HSE06@PBE gives rhombohedral ordered In0.5Ga0.5P0.5As0.5 (R3m) (+1% biaxial strain in the (0001) plane, other dimensions held) a calculated energy band gap of 0.5 eV.
SevenNet-0 (machine-learned potential) gives Sb2Al3As5 (R3m) an E_f of -0.2 eV atom⁻¹.
AM05 predicts that orthorhombic ScNiZn (Cmcm) has a calculated energy band gap of 0.0 eV.
PBE predicts that monoclinic Fe2PtPdNi8 (Pm) has a calculated energy band gap of 0.0 eV.
PBE+D3(BJ) gives trigonal Pt3Se4Te2 (P-3m1) (+1.5% biaxial strain in the (0001) plane, other dimensions held) a mean nearest-neighbour distance of 2.600 angstrom, a minimum first-shell distance around Pt of 2.569 angstrom and a maximum first-shell Pt–neighbour separation r_max of 2.651 angstrom.
r2SCAN gives cubic Cs2HgSe (Fm-3m) a Hill-averaged shear modulus G_H of 8.03 GPa, an E_VRH of 20.57 GPa, a C11 of 21.90 GPa, a C12 of 12.55 GPa and a C44 of 11.53 GPa.
PET-MAD-S 1.6 (machine-learned potential) predicts that InGa4AlN6 (P3m1) has a frequency of the lowest Γ-point optical mode (negative values denote imaginary frequencies) of 64.18 cm^-1.
MACE-MPA-0 (machine-learned potential) gives trigonal SrAl2HfO6 (P-3m1) a frequency of the lowest Γ-point optical mode (negative values denote imaginary frequencies) of 87.63 cm^-1.
PBE+U gives KPtCoF5 (Imma) a magnetic moment per atom of 0.0 μ_B/atom.
r2SCAN gives tetragonal CdBi2 (I4122) a cell volume per atom of 35 Å3/atom.
PET-OMat-S+D3(BJ) (machine-learned potential) predicts that tetragonal ordered Sc0.8In0.2N (I4/m) has a C44 of 146.6 GPa, a Poisson's ratio (Hill) of 0.218, a speed of sound (longitudinal, polycrystalline) of 8.562 km/s, a S-wave velocity of the polycrystalline material of 5.143 km/s and a Debye characteristic temperature from elastic data of 749.9 K.
HSEsol predicts that MnS (P63/mmc) has a largest atomic spin magnetic moment of 4.283 μB. In experiments on MnS (α, Fm-3m), the ordered moment is 5 μB (for Mn, low temperature, neutron diffraction).
r2SCAN gives cubic YPb3 (Pm-3m) a cell volume per atom of 29 Å3/atom. When it is measured, the volume is 28.05 Å³/atom (diffraction).
PBE predicts that orthorhombic Zn3SO2 (Cmc21) (+1.5% biaxial strain in the (001) plane) has a cell volume per atom of 15 Å3/atom.
r2SCAN predicts that tetragonal PbH2GeO4 (I-42d) (at 6 GPa) has a length of lattice vector a of 7.270 angstrom, a lattice constant c of 6.662 angstrom, a density of 6.524 g/cc, a mean nearest-neighbour distance of 1.435 angstrom and a Pb-site bond length averaged over the 8 nearest neighbours of 2.618 angstrom.
r2SCAN+rVV10 predicts that trigonal Sn6S (P-31c) has a calculated energy band gap of 0.0 eV.
GFN1-xTB (tight binding) gives hexagonal AlB5N6 (P-62m) (+3% uniaxial strain along [1-100]) (remark: doubtful: the result may have an error that comes from the set-up or the analysis) a directional harmonic mean hole mass ⟨1/m_h*⟩⁻¹ of 4.389 m_0.
PBEsol gives tetragonal Ba2SrZr3O9 (P4/mmm) a calculated min. direct gap of 3.404 eV.
r2SCAN predicts that tetragonal LuYAl2O6 (P4/mmm) (on the lattice of LaYAl2O6) has a directional harmonic mean hole mass ⟨1/m_h*⟩⁻¹ of 0.771 m_0.
r2SCAN gives rock-salt SnS (Fm-3m) a cell volume per atom of 24 Å3/atom. In the lab, SnS (Fm-3m) shows a volume of 24.39 Å³/atom (diffraction).
PBEsol gives SiGe (Cm) (-1.5% uniaxial strain along [100]) a calculated min. direct gap of 0.317 eV.
HSE06 predicts that γ-Zn3P2O8 (+4.5% shear strain between [001] and [010]) has a calculated min. direct gap of 5.699 eV.
PBEsol predicts that trigonal Sr3HfTi2O9 (P-3m1) (-3% biaxial strain in the (0001) plane) (remark: without LO-TO splitting) has a maximum zone-center phonon frequency (no LO-TO splitting) of 905 cm^-1.
PW91 gives wurtzite AlN (P63mc) a frequency of the lowest Γ-point optical mode (negative values denote imaginary frequencies) of 238.8 cm^-1, a mean high-frequency relative permittivity of 4.510, a zero-frequency electronic refractive index (directional average) of 2.124 and a Δn (n_e − n_o) of 0.052. Experiment gives AlN (P63mc) an electronic permittivity of 4.6 and a refractive index of 2.15 (infrared).